First-principles data

C2Ge2Mn3V [P3m1, No. 156] was studied in AM05, where its magnetic moment equals 0.69 μB/atom. Within SCAN, CoMn2Sn [F-43m, No. 216] ((111)-plane biaxial strain: -2%) (remark: doubtful: the run may have ended in a false, metastable or unconverged electronic or spin state) is found to have a magnetic moment of 2.23 μB/atom. Experiment gives unstrained CoMn2Sn (F-43m) a saturation moment per atom of 0.745 μB (polycrystal, 5 K, SQUID). Ni2RhY [C2/m, No. 12] was studied in DFT-PBEsol, where its magnetic moment equals 0.17 μB/atom. Within DFT-PBEsol, Mn2RuAl3 [P4/mmm] is found to have a magnetic moment of 0.70 μB/atom.